{"compound": "Sb₂SeTe₂", "space_group": "R3m", "system": "isolated sheet, 2-layer slab", "method": "LDA", "cleaving energy [J/m2]": 0.4}
{"compound": "Ti4W2NbMoSi8", "space_group": "Amm2", "method": "PBE", "average volume per atom [Å³ per atom]": 15}
{"compound": "FeOCl-type HfNCl", "system": "isolated sheet, 1-layer", "method": "PBE+D3(BJ)", "electron affinity [eV]": 4.0}
{"compound": "AlInPAs", "space_group": "Cc", "system": "neutral vacancy on the arsenic sublattice (VAs), supercell size: 32 atoms", "method": "AM05", "remark": "doubtful", "net μ_spin per cell [μB]": 0.323, "highest spin moment of any atom [μB]": 0.045}
{"compound": "magnesium tin arsenide Mg₆SnAs", "space_group": "Amm2", "method": "LAK", "average DOS within approximately ±0.4 eV of the Fermi level [states/eV per atom]": 0.326}
{"compound": "AuCu₂Sn intermetallic", "space_group": "Cmcm", "system": "(001) slab, 6.6 Å thick film", "method": "PBE+D3(BJ)", "workfunction [eV]": 4.4}
{"compound": "Hf₂CN", "space_group": "C2", "system": "sulfur on the carbon site (SC) (site 3 of 3), sublattice concentration 1/9", "method": "revTPSS", "remark": "doubtful: it includes the strain energy of another functional's geometry", "substitutional energy [eV]": 0.9}
{"compound": "Li2CuVS4", "space_group": "P-42m", "method": "PBEsol", "theoretical density [g/cm^3]": 2.282, "mean nearest-neighbour (NN) spacing [Å]": 2.254, "unit-cell parameter a [Å]": 5.935, "c-axis length [Å]": 5.302, "average nearest-neighbor distance around Cu (CN = 4) [Å]": 2.274, "average nearest-neighbor distance around Li (CN = 4) [Å]": 2.457}
{"compound": "MoHf₂SiC₄", "space_group": "P3m1", "system": "nitrogen on the carbon site (NC) (next to 1 Hf and 3 Mo), sublattice concentration 1/16", "method": "PBEsol", "substitutional energy [eV]": -1.8}
{"compound": "GeSi₃O₈", "space_group": "C2/m", "system": "nitrogen on the oxygen site (NO) (site 1 of 3), 12.5% N-doped", "method": "r2SCAN", "calculated largest energy gap near the Fermi level [eV]": 2.619, "calculated energy separation between the highest filled and lowest empty states [eV]": 1.240}
{"compound": "hcp La", "space_group": "P6₃/mmc", "method": "r²SCAN+D3(BJ)", "average DOS within approximately ±0.2 eV of the Fermi level [states/eV per atom]": 1.865, "average electron speed at the Fermi level [10⁵ m/s]": 3.610}
{"compound": "lithium cadmium tin germanide Li₂CdSnGe₂", "space_group": "R3m", "system": "(11-20) slab, 4.5 Å thick film", "method": "PBEsol", "calculated minimum vertical band gap [eV]": 0.425}
{"compound": "hafnium tin selenide HfSn₂Se₆", "space_group": "C2/m", "system": "isolated sheet, 1-layer", "method": "PBE", "conduction-band effective mass [m_0]": 0.40}
{"compound": "cadmium telluride CdTe", "method": "PET-OMat-S (machine-learned potential)", "bulk modulus B [GPa]": 34, "experiment": "bulk modulus = 42.4 GPa"}
{"compound": "vanadium ruthenium silicide VRuSi", "space_group": "F-43m", "system": "(110) slab, 10.0 Å thick film", "method": "PET-OMat-S (machine-learned potential)", "surface energy σ [J/m2]": 1.8}
{"compound": "delafossite AlCuO₂", "space_group": "R-3m", "system": "manganese on the copper site (MnCu), sublattice concentration 1/7", "method": "r2SCAN", "unit-cell parameter a [Å]": 2.845, "c-axis length [Å]": 17.09, "mean dopant–neighbour distance over the 2 closest atoms [Å]": 1.908, "change in average atomic volume [%]": 0.839}
{"compound": "WSTe", "space_group": "P-3m1", "system": "isolated sheet, 1-layer", "method": "HSE06@PBE", "remark": "doubtful", "electron affinity [eV]": 4.1}
{"compound": "BiAgSCl₂ (100) surface", "space_group": "Cmcm", "system": "8.0 Å thick film", "method": "PBEsol", "mean nearest-neighbour (NN) spacing [Å]": 2.572, "slab thickness between the outermost nuclei [Å]": 6.709, "separation of the closest pair of atoms [Å]": 2.405}
{"compound": "calcium bismuth niobium oxide Ca₂BiNbO₆", "space_group": "Amm2", "method": "HSEsol", "calculated largest energy gap near the Fermi level [eV]": 4.272, "calculated energy separation between the highest filled and lowest empty states [eV]": 4.272}
{"compound": "gallium aluminum phosphide Ga₄AlP₅", "space_group": "R3m", "method": "PET-OMat-S (machine-learned potential)", "formation energy from the elements [eV per atom]": -0.5}
{"compound": "rhombohedral Ni₃S₂", "method": "r2SCAN", "calculated bandgap energy [eV]": 0.0, "experiment": "band gap = 0 eV (a metal, no gap)"}
{"compound": "AlBN2", "space_group": "P-4m2", "system": "Pb substituting for Al, 1 in 8", "method": "PBE", "remark": "doubtful: it includes the strain energy of another functional's geometry", "substitutional energy [eV]": 9.1}
{"compound": "yttrium niobium oxide YNbO₄", "space_group": "P2/c", "system": "(001) slab, 5.3 Å thick film", "method": "r2SCAN", "ionization potential [eV]": 7.6}
{"compound": "titanium oxide TiO₂", "system": "(110)-oriented film, thickness ≈ 13 Å", "method": "LDA", "electron affinity [eV]": 5.7}
{"compound": "titanium oxide Ti₃O", "space_group": "P-31c", "system": "neutral vacancy on the oxygen sublattice (VO) (site 2 of 2), supercell size: 48 atoms", "method": "r2SCAN", "calculated energy separation between the highest filled and lowest empty states [eV]": 0.000}
{"compound": "In₂PBr", "space_group": "Pmn2₁", "system": "isolated sheet, 2-layer slab", "method": "PBE+rVV10L", "conduction-band effective mass [m_0]": 0.28}
{"compound": "magnesium cadmium indium sulfide MgCdIn₄S₈", "space_group": "F-43m", "method": "LDA", "calculated largest energy gap near the Fermi level [eV]": 1.191, "calculated energy separation between the highest filled and lowest empty states [eV]": 1.191}
{"compound": "AlGaAsSb", "space_group": "P3m1", "method": "HSE06@PBE", "calculated minimum vertical band gap [eV]": 0.874}
{"compound": "Si₂GeN₄ (010) surface", "space_group": "P2₁/m", "system": "5.9 Å thick film", "method": "LDA", "calculated bandgap energy [eV]": 1.6}
{"compound": "aluminum oxide Al₂O₃", "space_group": "R-3", "system": "neutral vacancy on the aluminum sublattice (VAl) (site 1 of 3), supercell size: 40 atoms", "method": "LDA", "calculated largest energy gap near the Fermi level [eV]": 5.616, "calculated energy separation between the highest filled and lowest empty states [eV]": 0.000, "experiment": "undoped Al2O3 (R-3c): band gap = 9.0 eV"}
{"compound": "SiGe", "space_group": "Cm", "method": "PBEsol", "calculated bandgap energy [eV]": 0.4, "experiment": "Si0.5Ge0.5 (alloy, amorphous): optical gap = 1.43 eV (film, hydrogenated a-Si,Ge:H, about 50 at.% Ge, magnetron sputtered, Tauc plot)"}
{"compound": "manganese arsenide Mn₂As", "space_group": "P4/nmm", "method": "PBEsol", "average DOS within approximately ±0.2 eV of the Fermi level [states/eV per atom]": 0.622, "near-EF spin polarization [%]": -27.34, "highest spin moment of any atom [μB]": 2.822, "experiment": "ordered moment = 3.5 μB (Cu2Sb (C38) type, for Mn, 298 K, B site, neutron diffraction)"}